{"compound": "ZrGeO4", "space_group": "Cmmm", "method": "PBEsol", "theoretical min. direct gap [eV]": 1.345}
{"compound": "Al3B5N8", "space_group": "Pmm2", "system": "at 3 GPa", "method": "LDA", "remark": "doubtful", "conduction-band effective mass [m₀]": 0.88}
{"compound": "HFeS2", "space_group": "Cmcm", "method": "PBEsol", "remark": "doubtful", "volume per atom [Å3/atom]": 13}
{"compound": "SnZnSe2", "space_group": "R-3m", "method": "PBE+SOC", "density of electronic states g(E) within roughly 0.2 eV on either side of the Fermi level [states/eV per atom]": 0.150, "⟨v_F⟩ [10⁵ m/s]": 6.088}
{"compound": "Pt3Ni3GeSi2", "space_group": "P-6", "method": "PET-OMat-S (machine-learned potential)", "G_VRH [GPa]": 54.51, "Young's modulus E in the Hill approximation [GPa]": 149.3, "C11 [GPa]": 257.5, "C12 [GPa]": 161.0, "C13 [GPa]": 166.3, "C33 [GPa]": 224.4}
{"compound": "TaVO5", "space_group": "Pm", "method": "r2SCAN", "remark": "doubtful: it includes the strain energy of another functional's geometry", "formation energy [eV/atom]": -2.7}
{"compound": "orthorhombic barium titanate", "method": "PBEsol", "remark": "without LO-TO splitting", "ω_max(Γ) [1/cm]": 521, "experiment": "highest zone-centre phonon 532 cm⁻¹ (Raman scattering)"}
{"compound": "WMoS4", "system": "sheet", "method": "BLYP", "theoretical band gap [eV]": 1.9}
{"compound": "BaSrZr2O6", "space_group": "Amm2", "method": "PBE", "remark": "doubtful", "hole effective mass (harmonic mean over directions) [m₀]": 1.302}
{"compound": "SnGeIn2Te5", "space_group": "R3m", "system": "on the lattice of SnGeBi2Te5", "method": "rSCAN", "density of electronic states g(E) within roughly 0.2 eV on either side of the Fermi level [states/eV per atom]": 0.315}
{"compound": "Ge5Si7", "space_group": "P3m1", "system": "+1% [1-100] uniaxial strain", "method": "PBEsol", "mean strain normal to the load axis [%]": -0.196}
{"compound": "InGa5N6", "space_group": "Cm", "method": "HSE06@PBE", "theoretical min. direct gap [eV]": 2.421}